Simulation summary

## ordered Sr<sub>0.5</sub>Ca<sub>0.5</sub>F (space group R-3m, #166)
LDA results
density of states within about 0.2 eV of the Fermi energy: 0.213 states/eV per atom
G<sub>VRH</sub>: 23.56 GPa
Hill-averaged Young's modulus: 62.13 GPa
single-crystal elastic constant C11: 94.52 GPa
single-crystal elastic constant C12: 41.63 GPa
single-crystal elastic constant C13: 38.19 GPa

## Ba<sub>2</sub>IrO<sub>4</sub> (space group I4/mmm, #139), +1% biaxial strain in the (110) plane, other dimensions held
SG4 results
density of states within about 0.2 eV of the Fermi energy: 0.539 states/eV per atom
strain energy: 2.247 meV per atom
average of the two in-plane principal stresses (tension taken as positive): 2.613 GPa

## Cu<sub>4</sub>InSr (space group F-43m, #216), on the lattice of CaCu4In
PBEsol results
density of states within about 0.2 eV of the Fermi energy: 0.455 states/eV per atom
direction-averaged Drude plasma frequency: 4.714 eV
ρ × λ (directional average): 12.43 10⁻¹⁶ Ω m²

## ZrWMo (space group I4mm)
r2SCAN-L results
density of states within about 0.2 eV of the Fermi energy: 0.734 states/eV per atom
⟨v<sub>F</sub>⟩: 4.748 10⁵ m/s

## Ta5W (space group C2/m)
rev-vdW-DF2 results
density of states within about 0.2 eV of the Fermi energy: 1.140 states/eV per atom

## Nb<sub>2</sub>NiPt (space group P4/mmm, #123)
PBEsol results
density of states within about 0.2 eV of the Fermi energy: 0.732 states/eV per atom
G<sub>VRH</sub>: 91.99 GPa
Hill-averaged Young's modulus: 243.7 GPa
single-crystal elastic constant C11: 282.8 GPa
single-crystal elastic constant C12: 222.5 GPa
single-crystal elastic constant C13: 171.5 GPa

## Mn2CoZn (space group P4mm), -0.75% biaxial strain in the (100) plane
mBEEF results
density of states within about 0.2 eV of the Fermi energy: 0.807 states/eV per atom
⟨v<sub>F</sub>⟩: 2.534 10⁵ m/s
spin polarisation near the Fermi level: -54.51 %
max. atomic spin moment m<sub>s</sub>: 3.927 μB

## L10 CoPt (space group P4/mmm, #123), +2.4% uniaxial strain along [110]
BEEF-vdW results
density of states within about 0.2 eV of the Fermi energy: 1.164 states/eV per atom
⟨v<sub>F</sub>⟩: 3.606 10⁵ m/s
spin polarisation near the Fermi level: -67.26 %
max. atomic spin moment m<sub>s</sub>: 1.948 μB
strain energy: 4.159 meV per atom
stress along the uniaxial loading direction (positive for tension): 4.104 GPa
measured: CoPt (P4/mmm): ordered moment = 1.7 μB (for Co, on a powder)

## AgAlInZr (space group Pmmm, #47), on the lattice of ZrZnInAl
r2SCAN+SOC results
density of states within about 0.2 eV of the Fermi energy: 0.350 states/eV per atom
⟨v<sub>F</sub>⟩: 6.197 10⁵ m/s

## In<sub>3</sub>Ni<sub>2</sub> (space group P-3m1, #164)
vdW-DF2 results
density of states within about 0.2 eV of the Fermi energy: 0.412 states/eV per atom
direction-averaged Drude plasma frequency: 4.646 eV
ab-plane unscreened plasma frequency: 4.973 eV
ħω_p,c: 3.909 eV
ρ × λ (directional average): 15.37 10⁻¹⁶ Ω m²
bulk resistivity × MFP, basal plane: 13.72 10⁻¹⁶ Ω m²

## LaSiZn (space group P-6m2, #187), +2% biaxial strain in the (0001) plane
LDA results
density of states within about 0.2 eV of the Fermi energy: 0.817 states/eV per atom
⟨v<sub>F</sub>⟩: 2.941 10⁵ m/s
strain energy: 10.15 meV per atom
average of the two in-plane principal stresses (tension taken as positive): 3.728 GPa

## Ga<sub>2</sub>GeTe<sub>4</sub> (space group R-3m, #166)
r2SCAN+rVV10 results
density of states within about 0.2 eV of the Fermi energy: 0.313 states/eV per atom

## MnCo2Sn (space group Fm-3m), +3.38% shear strain between [110] and [001]
r2SCAN+rVV10 results
density of states within about 0.2 eV of the Fermi energy: 0.410 states/eV per atom
⟨v<sub>F</sub>⟩: 4.998 10⁵ m/s
spin polarisation near the Fermi level: 25.12 %
max. atomic spin moment m<sub>s</sub>: 3.429 μB
strain energy: 5.817 meV per atom
shear component of the stress tensor: 4.306 GPa
measured: unstrained MnCo2Sn (L2_1, Fm-3m): ordered moment = 3.6 μB (for Mn)

## Mg<sub>2</sub>OSc<sub>2</sub>Si<sub>2</sub> (space group I4/mmm, #139)
HSE06 results
density of states within about 0.2 eV of the Fermi energy: 0.052 states/eV per atom

## Ti2InAlC (space group P4/mmm), on the lattice of Sc2InAlC
vdW-DF-cx results
density of states within about 0.2 eV of the Fermi energy: 1.001 states/eV per atom

## AgCuMn2O4 (space group P-6m2)
optB88-vdW results
remark: not the ground state
density of states within about 0.2 eV of the Fermi energy: 0.488 states/eV per atom
spin polarisation near the Fermi level: 80.50 %
max. atomic spin moment m<sub>s</sub>: 3.624 μB

## BaP<sub>2</sub>Ti (space group R-3m, #166), on the lattice of BaZrP2
PBEsol results
density of states within about 0.2 eV of the Fermi energy: 0.292 states/eV per atom
⟨v<sub>F</sub>⟩: 4.597 10⁵ m/s

## AlLaPt<sub>2</sub> (space group R-3m, #166)
r2SCAN results
density of states within about 0.2 eV of the Fermi energy: 0.541 states/eV per atom
⟨v<sub>F</sub>⟩: 5.432 10⁵ m/s

## C<sub>2</sub>Nb<sub>2</sub>TaTi (space group P3m1, #156)
r2SCAN results
density of states within about 0.2 eV of the Fermi energy: 0.609 states/eV per atom
direction-averaged Drude plasma frequency: 3.390 eV
ħω_p,c: 3.409 eV
ρ × λ (directional average): 13.61 10⁻¹⁶ Ω m²
bulk resistivity × MFP, basal plane: 13.72 10⁻¹⁶ Ω m²
c-axis resistivity–mean free path product: 13.40 10⁻¹⁶ Ω m²

## V6AlSn (space group Amm2)
TM results
density of states within about 0.2 eV of the Fermi energy: 0.815 states/eV per atom

## Ta2WTi3 (space group Amm2), on the lattice of Ta2WMo3
vdW-DF3-opt2 results
density of states within about 0.2 eV of the Fermi energy: 1.432 states/eV per atom

## La<sub>3</sub>P<sub>2</sub>S (space group P-3m1, #164)
PBEsol results
density of states within about 0.2 eV of the Fermi energy: 0.307 states/eV per atom
G<sub>VRH</sub>: 46.20 GPa
Hill-averaged Young's modulus: 116.6 GPa
single-crystal elastic constant C11: 141.4 GPa
single-crystal elastic constant C12: 44.29 GPa
single-crystal elastic constant C13: 60.80 GPa

## NbW<sub>3</sub> (space group Immm, #71), at 8 GPa
optB86b-vdW results
density of states within about 0.2 eV of the Fermi energy: 0.388 states/eV per atom
⟨v<sub>F</sub>⟩: 7.970 10⁵ m/s

## ordered AuMg<sub>0.5</sub>Zn<sub>0.5</sub> (space group P4/mmm, #123), on the lattice of Au2AgZn
HSE06 results
density of states within about 0.2 eV of the Fermi energy: 0.212 states/eV per atom

## AlCa<sub>3</sub>O (space group Pm-3m, #221), +1% uniaxial strain along [110], other dimensions held
HSE06 results
density of states within about 0.2 eV of the Fermi energy: 0.507 states/eV per atom
strain energy: 0.815 meV per atom
stress along the uniaxial loading direction (positive for tension): 1.137 GPa

## γ-CuTi
r2SCAN+D3(BJ) results
density of states within about 0.2 eV of the Fermi energy: 0.568 states/eV per atom
⟨v<sub>F</sub>⟩: 4.024 10⁵ m/s

## Hf<sub>2</sub>NiW (space group P4/mmm, #123)
HSEsol results
density of states within about 0.2 eV of the Fermi energy: 0.616 states/eV per atom
⟨v<sub>F</sub>⟩: 5.305 10⁵ m/s

## ordered Hf<sub>2</sub>In<sub>0.5</sub>Ga<sub>0.5</sub> (space group C2/m, #12)
LDA results
density of states within about 0.2 eV of the Fermi energy: 0.623 states/eV per atom

## Nb<sub>3</sub>S<sub>2</sub> (space group I4/mmm, #139)
r2SCAN+D3(BJ) results
density of states within about 0.2 eV of the Fermi energy: 0.450 states/eV per atom

## Mo<sub>2</sub>VZr<sub>2</sub> (space group R-3m, #166), on the lattice of Ti2VMo2
PBEsol results
density of states within about 0.2 eV of the Fermi energy: 1.005 states/eV per atom

## CaPr<sub>2</sub>S<sub>3</sub> (space group P-3m1, #164)
PBEsol+U+D3(BJ)-ATM results
density of states within about 0.2 eV of the Fermi energy: 0.457 states/eV per atom
spin polarisation near the Fermi level: 67.23 %
max. atomic spin moment m<sub>s</sub>: 2.565 μB

## Cr<sub>4</sub>N (space group Cmmm, #65), at 7.5 GPa
mBEEF results
density of states within about 0.2 eV of the Fermi energy: 1.112 states/eV per atom